First-principles data

Compound  Space group  Case  Method  Remark  Result  experiment
TaPtSe4  P-3m1  ordered P-3m1 structure with 0% unlike-atom pairs  r²SCAN+D3(BJ)  -  calculated bandgap energy 0.00 eV  -
Cu2InSn  Pmmn  P21/m before relaxation  rVV10  doubtful: it includes the strain energy of another functional's geometry  energy per atom referenced to the Pmmn structure 0.010 meV atom⁻¹  -
BaAg2As2  I4/mmm  at 1 GPa  DFT (PBEsol)  -  mean atomic volume 22.3 Å^3/atom  BaAg2As2 (I4/mmm) at ambient pressure: volume = 23.02 Å³/atom (295 K, diffraction)
CoAu4Cu3  P3m1  -  DFT (PBEsol)  -  formation enthalpy 0.12 eV per atom  -
BaZn2  Imma  -  MACE-MPA-0 (machine-learned potential)  -  formation enthalpy -0.19 eV per atom  -
Mg2Ge  Pnma  -0.8% biaxial strain in the (001) plane  TASK  -  density of states N(E) averaged over approximately E_F ± 0.4 eV 0.063 states/eV per atom  -
TiNbSn2As2  P4mm  +1.5% isotropic strain within the (001) plane  BEEF-vdW  -  mean atomic volume 20.9 Å^3/atom  -
Mn3Fe4HgO12  C2/m  -  PBE+U  -  largest local magnetic moment (spin contribution) 4.230 μ_B  -